We ran r²SCAN on Pt2Cu3Al3 in P-62m (on the lattice of Ni2Cu3Al3) and found that its average nearest-neighbour interatomic distance is 2.447 angstrom and its Pt-site bond length averaged over the 11 nearest neighbours is 2.546 angstrom. We ran HSEsol on TaNbCu3Al3 in P4mm (remark: without LO-TO splitting) and found that its top zone-centre optical mode is 352 cm^-1. We ran PBEsol+DMFT on AlB2-type NbB2 (applied [11-20]–[0001] shear of +2.4%) and found that its max. long-lived d moment (PM state) is 0.000 μB, its largest equal-time local magnetic moment of any d shell is 1.679 μB and its quasi-particle mass in units of the bare band mass is 1.062. When trigonal GeSi11 in P3m1 is calculated with GFN1-xTB (tight binding), the CBM effective mass is 0.34 m_0. We ran revTPSS on orthorhombic W3MoS2Se6 in Pmm2 (remark: doubtful: it includes the strain energy of another functional's geometry) and found that its E_f is -0.66 eV/atom. When TaNbMo2 in Fm-3m is calculated with LDA, the cell volume per atom is 15.9 Å³/atom. When tetragonal YSc5Al4 in P4/mmm is calculated with r²SCAN, the cell parameter a is 3.371 angstrom, the lattice parameter c is 18.63 angstrom, the density is 3.307 g/cm³ and the average nearest-neighbour interatomic distance is 2.971 angstrom. We ran PBEsol on cubic Au3TaS4 in P-43m (remark: doubtful) and found that its average high-frequency dielectric constant is 7.425 and its n_∞ (orientational average) is 2.725. When orthorhombic MnO in Cmc21 is calculated with PBEsol, the cell volume per atom is 12.0 Å³/atom. Experiment gives MnO (Fm-3m) a volume of 10.96 Å³/atom (diffraction). We ran r2SCAN+rVV10 on rhombohedral CdPbTe2 in R3m and found that its cell volume per atom is 39.8 Å³/atom. When rhombohedral CaAl2B2O7 in R32 (at a pressure of 2 GPa) is calculated with HSE06, the cell volume per atom is 12.9 Å³/atom. When Cu2GeS3 in Imm2 is calculated with HSE06 (remark: without LO-TO splitting), the top zone-centre optical mode is 423 cm^-1. We ran TPSSh on cubic CuPF6 in Fm-3m and found that its theoretical direct band gap is 2.057 eV. When cubic ZrTiF6 in Fm-3m is calculated with LDA (remark: not the ground state), the magnetization M is 0.25 μB/atom. We ran N12 on orthorhombic CsRbPdH4 in Pmmm (remark: doubtful) and found that its hole effective mass (harmonic mean over directions) is 0.897 m_0. We ran PBEsol on Rb2Li2GeO4 in C2/m and found that its cell volume per atom is 12.3 Å³/atom. We ran PBEsol on orthorhombic Hg3STe2 in Cmc21 (remark: without LO-TO splitting) and found that its top zone-centre optical mode is 254 cm^-1. We ran HSE06+D3(BJ) on trigonal Cr2S3Se in P3m1 (at a pressure of 6 GPa) and found that its theoretical direct band gap is 0.963 eV. When cubic Cu3PSe4 in P-43m (under biaxial strain of +1% in the (001) plane, other dimensions fixed) is calculated with r²SCAN (remark: without LO-TO splitting), the top zone-centre optical mode is 310 cm^-1. When orthorhombic GaAl3N3P in Amm2 (at a pressure of 6 GPa) is calculated with r²SCAN, the minimum optical phonon frequency ω_min at the Γ point (imaginary modes negative) is 103.8 cm^-1. When tetragonal GaAsSe4 in P-42c is calculated with PET-OMat-S+D3(BJ) (machine-learned potential), the Voigt–Reuss–Hill shear modulus is 6.47 GPa, the Hill Young's modulus E_H is 17.38 GPa, the elastic tensor component C11 is 50.45 GPa, the elastic tensor component C12 is 0.25 GPa, the elastic tensor component C13 is 10.44 GPa and the elastic tensor component C33 is 25.46 GPa. When tetragonal MgLa2SiO6 in I4/m (-1.2% isotropic strain within the (001) plane) is calculated with r²SCAN (remark: without LO-TO splitting), the top zone-centre optical mode is 790 cm^-1. We ran HSE06+D3(BJ) on rhombohedral ZrTe2 in R-3m (uniaxially strained by +2.4% along [11-20], zero transverse strain) and found that its theoretical VBM–CBM gap is 0.00 eV. We ran HSE06 on rhombohedral Mg2RhIn3 in R-3m and found that its electronic DOS in a window of about ±0.4 eV centered on the Fermi energy is 0.285 states/eV per atom and its ω_max(Γ) of the simulation cell is 252.1 cm^-1.